Benchmark for CH3NdO7S (P43)

Volume. Measurements give 10.93 Å³/atom (293 K, diffraction) and 10.94 Å³/atom (296 K, diffraction). Calculations give 10.54 Å³/atom with r2SCAN+rVV10.